Calculated properties

Crystal, Symmetry, Method, Magnetic moment on the cobalt atom [μ_B], measured
Co-Ni compound CoNi₃, "Pmm2, no. 25", r2SCAN, 2.04, "CoNi3 (alloy, Fm-3m): ordered moment = 1.9 μB (for Co, neutron diffuse scattering)"